{"compound": "YNi2Cu3", "space_group": "#44", "method": "DFT-PBEsol", "theoretical band gap [eV]": 0.00}
{"compound": "NaGaAlF7", "space_group": "#63", "system": "without spin polarization", "method": "r2SCAN+rVV10", "theoretical band gap [eV]": 4.87}
{"compound": "ordered W0.5Mo0.5O3", "space_group": "#156", "method": "DFT-HSE06", "theoretical band gap [eV]": 3.44}
{"compound": "manganese dichloride (MnCl2)", "space_group": "#164", "method": "r2SCAN+rVV10", "theoretical band gap [eV]": 3.30}
{"compound": "Ca2CoMoO6", "space_group": "#14", "method": "r2SCAN+U", "theoretical band gap [eV]": 2.08}
{"compound": "Cs2GaTaSe4S", "space_group": "#4", "method": "DD-r2SCANH with spin-orbit coupling", "theoretical band gap [eV]": 1.42}
{"compound": "Ni3Sn", "space_group": "P63/mmc", "method": "DFT-r2SCAN", "theoretical band gap [eV]": 0.00, "measured": "band gap = 0 eV (metallic, no gap)"}
{"compound": "NiGe2O6", "space_group": "#62", "method": "DFT-HSE06", "theoretical band gap [eV]": 2.16}
{"compound": "cadmium hydroxide fluoride (Cd(OH)F)", "space_group": "#164", "method": "G0W0 with spin-orbit coupling", "theoretical band gap [eV]": 4.88}
{"compound": "Ruddlesden–Popper BaLa2In2O7", "method": "DFT-HSE06", "theoretical band gap [eV]": 4.10}
{"compound": "ZrSn", "space_group": "Cmcm", "method": "DFT-r2SCAN", "theoretical band gap [eV]": 0.00}
{"compound": "MgZnSiO4", "space_group": "#62", "method": "DFT-HSE06", "theoretical band gap [eV]": 5.56}
{"compound": "Rb3ScAs2", "space_group": "#72", "system": "start: r²SCAN", "method": "GW (G0W0 from r2SCAN)", "theoretical band gap [eV]": 1.60}
{"compound": "AgAu3Sc4O8", "space_group": "#166", "method": "DFT-PBEsol", "theoretical band gap [eV]": 1.89}
{"compound": "TlBa2NbO6", "space_group": "#148", "method": "DFT-HSE06", "theoretical band gap [eV]": 3.71}
{"compound": "CdZn6O7", "space_group": "#146", "method": "DFT-HSE06", "theoretical band gap [eV]": 2.08}
{"compound": "Lu3Bi5O12", "space_group": "I-43m", "method": "DFT-HSE06", "theoretical band gap [eV]": 3.87}
{"compound": "CsAlOTe", "space_group": "#63", "method": "DFT-HSE06", "theoretical band gap [eV]": 3.20}
{"compound": "wurtzite-derived Mg2SbN3", "system": "start: r²SCAN", "method": "GW (G0W0 from r2SCAN)", "theoretical band gap [eV]": 3.16}
{"compound": "B3AsP2", "space_group": "#156", "method": "DFT-HSE06", "theoretical band gap [eV]": 1.53}
{"compound": "RaAg2GeS4", "space_group": "#23", "method": "DFT-HSE06", "theoretical band gap [eV]": 1.77}
{"compound": "Na23Nb8O32", "space_group": "#8", "method": "DFT-HSE06", "theoretical band gap [eV]": 1.93}
{"compound": "Ti4Pt2C2N", "space_group": "#164", "method": "DFT-PBEsol", "theoretical band gap [eV]": 0.00}
{"compound": "ordered In1.25Al0.75Te3", "space_group": "#1", "method": "DFT-HSE06", "theoretical band gap [eV]": 1.49}
{"compound": "RbSnGeSiP3", "space_group": "Pnma", "method": "DFT-HSE06", "theoretical band gap [eV]": 1.78}
{"compound": "Tl3BaV5O15", "space_group": "#2", "method": "DFT-HSE06", "theoretical band gap [eV]": 3.63}
{"compound": "KZn7Pd7NbF48", "space_group": "P1", "method": "r2SCAN0", "theoretical band gap [eV]": 5.08}
{"compound": "Sr5Nb4O15", "space_group": "#165", "method": "DFT-HSE06", "theoretical band gap [eV]": 4.39, "measured": "band gap = 4.04 eV (powder, diffuse reflectance onset)"}
{"compound": "Ba4Sr5Mn8TiO27", "space_group": "#160", "method": "DFT-HSE06", "theoretical band gap [eV]": 3.63}
{"compound": "KSr2Cr4P4", "space_group": "I4mm", "method": "DFT-HSE06", "theoretical band gap [eV]": 0.00}
{"compound": "CuMg14CdO16", "space_group": "#47", "method": "r2SCAN+U", "theoretical band gap [eV]": 1.75}
{"compound": "lead lutetium tantalate (Pb2LuTaO6)", "space_group": "#146", "method": "DFT-HSE06", "theoretical band gap [eV]": 4.02}